Simulation summary

LuNi in No. 63, (111) facet, spin-paired calculation | DFT (r2SCAN) | workfunction 3.60 eV
F2LaLuO2 in No. 4 | hybrid DFT (HSE06) | formation energy per atom -3.95 eV atom⁻¹
BeBrH in No. 14 | r2SCAN+rVV10 | formation energy per atom -0.61 eV atom⁻¹
LiSbO3 in R-3 | optB86b-vdW | V/N 11.5 Å^3/atom; vs experiment: LiSbO3 (Pnna): volume 10.78 Å³/atom (diffraction)